compound & space group & case & functional & remark & volume [Å³ per atom] & measured \\
\hline
YNbPtZn & No. 6 & +1% (001) biaxial strain & CHGNet 0.3.0 (machine-learned potential) & doubtful: it relaxed to a cell whose proportions differ from the given one's by over 8% & 20 & - \\
4H-Au & - & initialized in the P63/mmc phase & EAM (force field) & - & 17 & Au (Fm-3m): volume = 16.88 Å³/atom (293 K, diffraction) \\
InGaN2 & Pmn21 & - & MACE-MPA-0 (machine-learned potential) & - & 14 & - \\
CoAl & No. 8 & -1% (010) biaxial strain & DFT-PBEsol & - & 12 & - \\